Calculated properties

formula	symmetry	theory	remark	result	observed
BaMo2O12P2	No. 14	r2SCAN meta-GGA	-	2p orbital population per O atom (occupied states) 4.9; centroid of the occupied O 2p PDOS (E_VBM = 0) -2.42 eV	-
Np3AgCs2S8	No. 1	HSE06 hybrid DFT	-	computed bandgap energy 0.86 eV	-
AlAuNiTi	No. 216	r2SCAN meta-GGA	-	plasma energy ħω_p 4.54 eV; r.m.s. Fermi speed 4.45 ×10⁵ m/s; product of electrical resistivity ρ and carrier mean free path λ 11.1 ×10⁻¹⁶ Ω m²	-
YAuSi2	P21/m	r2SCAN meta-GGA	-	D_calc 7.50 g/cm³	-
PtRhFe	No. 63	r2SCAN meta-GGA	-	N(EF) including spin-orbit coupling 0.63 per eV per atom; cohesive energy including spin-orbit coupling 5.20 eV per atom	-
Nb15Hf	No. 221	r2SCAN meta-GGA	-	unscreened Drude ħω_p 7.48 eV; position of the lowest plasmon resonance 10.44 eV; Q_LSP (−ε′/ε″) at 633 nm 0.24; percentage of solar radiation absorbed by an opaque slab 30 %; luminous transmittance T_lum for a 10 nm thin film 25 %; average imaginary part of the interband relative permittivity (800–2500 nm) 17	-
La2Pd4Zn3	Cmce	r2SCAN meta-GGA	-	absorption cross section per unit volume of a small sphere in water from 400 to 700 nm 17 μm²/μm³; absorption cross section per unit volume of a small sphere in water from 700 to 1350 nm 5.9 μm²/μm³	-
RuNb15	No. 221	r2SCAN meta-GGA	-	real part of the dielectric function at 633 nm -4.0; ε″(633 nm) 26	-
Ir2Mg2B	No. 71	r2SCAN meta-GGA	-	spectral reflectance R(λ) at 450 nm 31 %; spectral reflectance R(λ) at 550 nm 34 %; spectral reflectance R(λ) at 633 nm 38 %; spectral reflectance R(λ) at 650 nm 39 %	-
Mg3Ca	No. 194	r2SCAN meta-GGA	metallic, and in good metals electrons carry most of the heat	κe (Wiedemann–Franz, 300 K) 56 W m⁻¹ K⁻¹; Pugh ratio (K/G) 2.72; longitudinal sound velocity vL 5.18 km s⁻¹; transverse acoustic velocity 2.57 km s⁻¹; average elastic wave velocity vm 2.89 km s⁻¹; Debye temperature TD 287 K; lower limit of lattice thermal conductivity 0.64 W m⁻¹ K⁻¹	-
VCa2O4Cl	No. 57	r²SCAN+SOC	-	valence-band spin splitting 0.00 meV; linear spin-splitting coefficient for holes 0.00 eV Å; spin-orbit-induced spin splitting in the conduction band 0.00 meV; k-linear conduction-band spin-splitting coefficient 0.00 eV Å	-
Hf2ScCa3P6	No. 12	r2SCAN meta-GGA	-	Hf–P nearest-neighbor distance 2.64 Å; Sc–P nearest-neighbor distance 2.68 Å; Ca–P nearest-neighbor distance 2.86 Å	-
TbFrTe2	No. 166	r²SCAN+rVV10	-	electron effective mass in the ab plane 0.40 m₀; electron effective mass along the c axis 0.56 m₀	-
ordered Ba2.5Sr0.5Ga2	No. 12	r2SCAN meta-GGA	-	net magnetization 0.035 T; spin polarization at EF 13 %	-
In3ZnLa3	No. 12	r2SCAN meta-GGA	-	Vzz at the Zn nucleus 2.86 ×10²¹ V/m²; Zn-site field-gradient asymmetry parameter 0.54; modulus of the zinc nuclear quadrupole coupling e²Qq/h 8.44 MHz; highest nuclear quadrupole resonance frequency of zinc 2.41 MHz	-
CuNiRhS4	Imma	r2SCAN meta-GGA	-	ε2 at 0.5 eV excluding the intraband (Drude) term 23; ε2 at 0.75 eV excluding the intraband (Drude) term 18; ε2 at 1 eV excluding the intraband (Drude) term 19; ε2 at 1.25 eV excluding the intraband (Drude) term 19; ε2 at 1.5 eV excluding the intraband (Drude) term 15; ε2 at 2 eV excluding the intraband (Drude) term 12	-
Pd3Co2La8	No. 12	r2SCAN meta-GGA	-	mean atomic volume 30.7 Å3/atom	-
PbTlLiCl4	No. 11	r²SCAN+rVV10	-	average electron effective mass 0.64 m₀	-
C8H2ClIN2S2Se2	Pc	r²SCAN+rVV10	-	mean atomic volume 16.4 Å3/atom	volume = 17.50 Å³/atom (293 K, diffraction)
PtTiP	No. 189	r2SCAN meta-GGA	-	d ln M/d ln V 2.70; K 189 GPa	-
Ti2Y	No. 63	r2SCAN meta-GGA	-	compression modulus 63 GPa	-
CdInF5	C2/c	r2SCAN meta-GGA	-	electron effective mass mn* (density of states) 0.45 m₀; conduction-band effective DOS at 300 K 7.6e+18 cm⁻³; E_CB2 − E_CB1 3.24 eV; hole mass 2.0 m₀; valence-band density-of-states effective mass 6.4 m₀; NV (300 K) 4.1e+20 cm⁻³	-
RhFeP6	No. 12	r2SCAN meta-GGA	-	3d orbital population per Fe atom (occupied states) 7.0; EF-referenced center of mass of the occupied Fe 3d partial DOS -1.91 eV; 4d orbital population per Rh atom (occupied states) 8.2; EF-referenced center of mass of the occupied Rh 4d partial DOS -3.31 eV; 3p orbital population per P atom (occupied states) 3.4; EF-referenced center of mass of the occupied P 3p partial DOS -4.08 eV	-
Pt9Cr2V	No. 123	r2SCAN meta-GGA	-	magnetic moment 0.59 μ_B/atom	-